Computed values

formula	symmetry	case	method	remark	result	experimental value
Cs2UO4	Cmmm	+1% uniaxial strain along [100]	PET-OMat-S (machine-learned potential)	-	volume 27.6 Å³ per atom	-
Li₂HgGeS₃Se	P1	67% unlike-species pairs, P1 ordering	DFT-r2SCAN	-	energy relative to the Cm order 3.832 meV/atom	-
SrAg₂SeTe	P3m1	+3% (101̄0) biaxial strain, out-of-plane dimension fixed	DFT-PBEsol	doubtful: the gap is so narrow that the bands may be crossed or inverted	calculated band gap 0.14 eV	-
FeAs (iron arsenide)	P6₃/mmc	-	PET-OMat-S (machine-learned potential)	not the ground state	volume 14.2 Å³ per atom	FeAs (Pnma): volume 13.82 Å³/atom (diffraction)